orthorhombic PdS₂, nanosheet, 1 layer thick
functional: rev-vdW-DF2
ionization energy: 5.8 eV

SnGeSi (010) [Cm, #8], d_slab = 4.2 Å, hydrogen termination
functional: PBE
ionization energy: 5.0 eV

SnTiO₄ (010) [Cmmm, #65], 10.1 Å thick
functional: PBE
ionization energy: 7.1 eV

chalcopyrite GaCuSe₂ (110), 5.9 Å thick
functional: HSE06+D3(BJ)
ionization energy: 6.0 eV

Sc₄SeTe₅ [Cm, #8], nanosheet, 1 layer thick
functional: LDA
ionization energy: 5.6 eV

2H-SnS2 [P-3m1], sheet, 1 layer
functional: PBE+D3(BJ)
ionization energy: 6.8 eV
lab value: SnS2 (P-3m1): ionisation energy 6.44 eV (single crystal, 300 K, slight surface contamination, possible band bending, XPS)

SnO2 [P3221], (0001) surface, 8.3 Å film
functional: PBE
ionization energy: 7.1 eV
lab value: SnO2 (rutile, P42/mnm): ionisation energy 8.5 eV

Cd2SnO4 [Pbam], (010) surface, 5.0 Å film
functional: PBE+D3(BJ)
ionization energy: 5.6 eV

marcasite-type RuSb₂ (010) [Pnnm, #58], 6.7 Å thick
functional: HSEsol
remark: doubtful: the step to a band edge, which was taken from another method's bands, may not hold here
ionization energy: 5.2 eV

chalcopyrite AlCuTe₂ (110), 4.2 Å thick
functional: PBE
ionization energy: 5.3 eV

2H-AlP (101̄0), 10.0 Å thick
functional: r2SCAN
ionization energy: 5.9 eV

rock-salt BaSe (001), 10.0 Å thick
functional: PBE0@PBE
ionization energy: 5.2 eV
lab value: BaSe (cubic, Fm-3m): ionisation energy 4.7 eV (298 K, photoelectric threshold)

Mo₂Te₃S [Cm, #8], nanosheet, 1 layer thick
functional: LDA
remark: doubtful
ionization energy: 4.9 eV

MgO [Fm-3m], (110) surface, 6.0 Å film
functional: PBE0@PBE
ionization energy: 6.5 eV
lab value: MgO (Fm-3m): ionisation energy 9.1 eV (UPS)

Si (111), d_slab = 6.3 Å, hydrogen termination
functional: PBE
ionization energy: 4.9 eV

GeSiO₄ (100) [Pmn2₁, #31], 8.3 Å thick
functional: PBEsol
ionization energy: 6.9 eV

LiAgTe [F-43m], (110) surface, 9.2 Å film
functional: PBE+D3(BJ)
ionization energy: 4.4 eV

TiO2(B) [C2/m], (001) surface, 6.3 Å film
functional: LDA
ionization energy: 7.2 eV
lab value: TiO2 (P42/mnm): ionisation energy 7.36 eV (single crystal, (001) face, photoelectron spectroscopy)

Zn₂SSe (112̄0) [R3m, #160], 7.8 Å thick
functional: PW91
ionization energy: 5.9 eV

monoclinic NbAlO₄ (100), 17.4 Å thick
functional: PBEsol
ionization energy: 7.7 eV

CdMgSSe (112̄0) [P3m1, #156], 12.5 Å thick
functional: PBEsol
ionization energy: 6.0 eV

GaS, nanosheet
functional: PBEsol
ionization energy: 6.3 eV

ZnMgO₂ (112̄0) [R3̄m, #166], 8.9 Å thick
functional: TPSS
ionization energy: 4.7 eV

Sb₄Se₅S, nanosheet
functional: PBEsol+D3(BJ)
ionization energy: 5.6 eV